| Formula | Symmetry | System | Theory | Remark | Result | expt. |
|---|---|---|---|---|---|---|
| MoRhTaTi | F-43m | (110) slab, t_film = 6.6 Å | r2SCAN+SOC | - | computed energy gap 0.00 eV | - |
| GaRhSr | P4/nmm | (100) slab, t_film = 13.1 Å | GGA-PBEsol | - | surface energy σ 1.05 J/m2 | - |
| Nb8Sn | I4/mmm | - | PET-OMat-S (machine-learned potential) | - | bulk modulus K 156 GPa | - |
| Ba3N2OZn | P4/mmm | N-site As, site fraction 1/8 | HSE | - | substitution energy E_sub -0.61 eV | - |
| PPtTb | P-6m2 | - | HSE | - | average DOS within approximately ±0.2 eV of the Fermi level 0.245 states/eV per atom; spin polarisation of the electronic states near the Fermi level -0.64 %; highest spin magnetic moment among all atomic sites 6.089 μ_B | - |
| Cs2Rb2OAt2 | I4/mmm | - | r2SCAN+D4 | doubtful | directionally averaged hole effective mass (harmonic mean) 1.609 mₑ | - |
| Ge2Rh5Si | Pbam | (100) slab, t_film = 13.4 Å | GGA-PBEsol | - | surface energy σ 1.87 J/m2 | - |
| S5Sn3Te3Zr | P3m1 | - | HSE06+D3(BJ) | - | average DOS within approximately ±0.4 eV of the Fermi level 0.135 states/eV per atom | - |
| IrRh2 | I41/amd | (001) slab, t_film = 22.8 Å | TM | doubtful: it includes the strain energy of another functional's geometry | surface energy σ 3.41 J/m2 | - |
| CsLuTe2 | R-3m | (11-20) surface, 4.4 Å film | GGA-PBEsol | - | conduction band minimum below the vacuum level 2.67 eV | - |
| Cs4Li4S3Se | Cm | - | HSE | doubtful: the cell and its end members may not have kept one structure | mixing enthalpy with respect to Cmcm CsLiSe and Cmcm CsLiS 0.961 meV per atom | - |
| As2Ba2Mg | Cmc21 | Ba-site Sr (7-fold site), site fraction 1/12 | HSE | - | computed maximum bandgap in the neighbourhood of the Fermi energy 1.522 eV; computed energy gap between occupied and unoccupied states 1.522 eV | - |
| NbWPd2Si2 | P21/m | - | GGA-PBEsol | - | average DOS within approximately ±0.4 eV of the Fermi level 0.492 states/eV per atom; Voigt–Reuss–Hill shear modulus 84.58 GPa; polycrystalline Young's modulus (Hill) 224.5 GPa; Poisson's ratio (Hill) 0.327; longitudinal wave velocity of the polycrystalline aggregate 5.624 km/s; aggregate shear-wave velocity VS 2.852 km/s | - |
| CdCl2-type CdBr2 | R-3m | sheet, 3 layers | HSE06@PBE | - | ionization energy 7.97 eV | - |
| PbYbZn | P63mc | (10-10) slab, t_film = 8.1 Å | GAM | 4f levels left out | computed energy gap 0.00 eV | - |
| Ba2In2O5 | Pmm2 | neutral missing In atom (4-fold site), 36-atom supercell | HSE12s | doubtful: the moment doesn't fit the electron count, so bands are partly filled on this k-mesh | computed maximum bandgap in the neighbourhood of the Fermi energy 1.308 eV; computed energy gap between occupied and unoccupied states 0.000 eV; M_tot per cell 2 μ_B; highest spin magnetic moment among all atomic sites 0.858 μ_B | Ba2In2O5 (Ima2): optical gap = 2.94 eV (at an unstated temperature, by diffuse reflectance spectroscopy, on a polycrystal) |
| O12Y4Zr3 | P-1 | Zr-site Ta (site 2 of 2), site fraction 1/6 | HSE | - | substitution energy E_sub 3.22 eV | - |
| Pd2Ni | C2/m | - | HSE | doubtful: it includes the strain energy of another functional's geometry | heat of formation -0.20 eV/atom | - |
| F5MnSr | C2/c | F-site O (site 1 of 3), site fraction 1/20 | HISS | not the ground state | computed maximum bandgap in the neighbourhood of the Fermi energy 3.233 eV; computed energy gap between occupied and unoccupied states 3.233 eV; M_tot per cell 15 μ_B; highest spin magnetic moment among all atomic sites 3.457 μ_B | - |
| I2SSb2Se | Pm | atomically thin sheet, 1-layer | HSE06+D3(BJ) | - | electron effective mass m* 0.34 mₑ | - |
| La2PdPtPAsO2 | Pmm2 | - | MACE-MPA-0 (machine-learned potential) | - | V/N 18.0 Å³ per atom | - |
| CN4Ti5 | I4/mmm | neutral missing N atom (site 2 of 2), 50-atom supercell | TASK | - | average DOS within approximately ±0.4 eV of the Fermi level 0.363 states/eV per atom | - |
| La2Cu2Ga | C2/m | Zn substituting for Cu, 1 in 14 | r²SCAN | - | average DOS within approximately ±0.4 eV of the Fermi level 0.800 states/eV per atom | - |
| Al3Fe2Ir | P4/mmm | (110) slab, t_film = 6.2 Å | GGA-PBEsol | - | average DOS within approximately ±0.2 eV of the Fermi level 0.877 states/eV per atom; spin polarisation of the electronic states near the Fermi level -58.64 %; highest spin magnetic moment among all atomic sites 1.872 μ_B | - |